First-principles data

Pb2CaMoO6 (No. 12), on the lattice of Ba2CaMoO6 / HISS / calculated lowest direct band-gap energy E_dir: 3.296 eV
zinc-blende AlP, -1% uniaxial strain along [110] / rSCAN / calculated lowest direct band-gap energy E_dir: 3.860 eV; vs expt.: unstrained AlP (F-43m): smallest direct gap = 3.62 eV (experimental value from Madelung's handbook)
GaAl4P2As3 (No. 44) / r2SCAN+rVV10 / calculated lowest direct band-gap energy E_dir: 1.817 eV
AlB2N3 (No. 156) / DFT-LDA / calculated lowest direct band-gap energy E_dir: 4.227 eV
SnSi5 (No. 119), at 3 GPa / SCAN0 / calculated lowest direct band-gap energy E_dir: 1.712 eV
In2Al2P3Sb (No. 160) / HSE06 hybrid DFT / calculated lowest direct band-gap energy E_dir: 1.144 eV / hole effective mass (harmonic mean over directions): 0.254 m0 / Voigt–Reuss–Hill shear modulus: 37.16 GPa / E_VRH: 94.56 GPa / elastic constant C11: 125.0 GPa / elastic constant C12: 43.74 GPa
CsGeSbBr6 (No. 149), on the lattice of CsSnSbBr6 / HSE06 hybrid DFT / calculated lowest direct band-gap energy E_dir: 3.269 eV
K2Sb2STe2Se (No. 1) / r2SCAN+SOC / calculated lowest direct band-gap energy E_dir: 1.199 eV
zinc-blende GaN (No. 216), at 8 GPa / HSEsol / calculated lowest direct band-gap energy E_dir: 3.418 eV; vs expt.: GaN (zincblende, F-43m) at ambient pressure: band gap = 3.23 eV (direct, modulated photoreflectance)
Ga3PAsSb (No. 8), on the lattice of Al3PAsSb / GW (G0W0@HSE06) / calculated lowest direct band-gap energy E_dir: 1.435 eV
CaS (No. 194), +1% uniaxial strain along [11-20] / HSE06 hybrid DFT / calculated lowest direct band-gap energy E_dir: 3.946 eV; vs expt.: unstrained CaS (Fm-3m): smallest direct gap = 5.3 eV
InScO3 (No. 161) / GW (G0W0@r2SCAN) / calculated lowest direct band-gap energy E_dir: 4.498 eV